First-principles data

crystal, space group, system, method, remark, volume [A^3/atom], measured
AlN, Fm-3m, -, r²SCAN+D3(BJ), -, 8.2, AlN (P63mc): volume = 10.43 Å³/atom (diffraction)
Al7Cd3Co3, P63/mmc, -, GGA-PBE, -, 15.8, -
Zr2PbSrO6, Pmm2, -3.6% uniaxial deformation along [010], GGA-PBE, -, 14.7, -
ZrTiWN3, P3m1, -, GGA-PBE, -, 10.6, -
BiNbTe4, Imma, -, GGA-PBEsol, -, 32.3, -
Mo3Ru5, Pmm2, +3% biaxial strain in the (001) plane, GGA-PBE, -, 15.0, -
β-quartz GeO2, -, -, rigid-ion Morse (force field), -, 17.1, GeO2 (P42/mnm): volume = 9.21 Å³/atom (diffraction)
Li2PbSbBi, P4mm, -, vdW-DF-cx, -, 28.4, -
hcp Zn, P63/mmc, -, GGA-PBEsol, -, 14.0, volume = 15.21 Å³/atom (diffraction)
Nb3Ta2N5, P-6m2, (0001) in-plane biaxial strain of +0.8%, PET-OMat-S (machine-learned potential), -, 11.2, -
Si5C4Ge, Imm2, (001) in-plane biaxial strain of -2.25%, PET-OMat-S (machine-learned potential), -, 11.7, -
PbNbSr2O6, P4/mmm, -, GGA-PBEsol, -, 14.6, -
Sn2Zn3Pt3, Pmm2, -, GGA-PBEsol, -, 16.8, -
GaSb4As5, Cm, -, PET-OMAD-S (machine-learned potential), -, 29.3, -
In3AsSb2, Imm2, at 4 gigapascals, r²SCAN, -, 30.6, -
GeBiTe2, R-3m, -, PET-OMAD-S (machine-learned potential), doubtful: it relaxed to a cell whose proportions differ from the given one's by over 8%, 28.7, -
Zn2CaMgO4, P-42m, -, SevenNet-0 (machine-learned potential), -, 13.7, -
Li2O, Pn-3m, -, r²SCAN, -, 11.9, Li2O (Fm-3m): volume = 8.23 Å³/atom (diffraction)
VSbCl, P3m1, -, PBE+D3(BJ), not the ground state, 20.5, -
NiAl3, P-6m2, -, PET-OMat-S (machine-learned potential), -, 14.4, -
Mn2Fe2Co, Cm, -, GGA-PBEsol, -, 10.1, -
AlB2-type MgB2, P6/mmm, +1.5% uniaxial strain along [1-100], r²SCAN, -, 9.7, unstrained MgB2 (P6/mmm): volume = 9.68 Å³/atom (diffraction)
WMo3N4, P-6m2, -1.5% biaxial strain in the (0001) plane, MACE-MPA-0 (machine-learned potential), -, 9.7, -
Co4GeSi3, P21, +0.5% uniaxial strain along [001], GGA-PBEsol, -, 11.0, -
B1 BaSe, -, -, r²SCAN, -, 37.0, volume = 35.94 Å³/atom (diffraction)
CuLiF2, P4/mmm, -, SevenNet-l3i5 (machine-learned potential), doubtful: it relaxed to a cell whose proportions differ from the given one's by over 8%, 10.8, -
Al2B2N3Sb, P3m1, -, GGA-PBEsol, -, 11.1, -
In6Se7, P21/m, -0.8% uniaxial deformation along [010], r²SCAN, -, 26.3, unstrained In6Se7 (P21): volume = 25.55 Å³/atom (diffraction)
Cu4CdZnSn2S8, P-42m, +0.5% biaxial strain in the (001) plane, PET-MAD-S 1.6 (machine-learned potential), -, 20.6, -
Mg4Cd3O7, Imm2, +0.5% uniaxial deformation along [010], PET-OMat-S (machine-learned potential), -, 14.1, -
HfZrC2, P4/nmm, -, GGA-PBEsol, -, 12.5, -
Nb4AsP3, C2, -, PET-MAD-S 1.6 (machine-learned potential), -, 16.4, -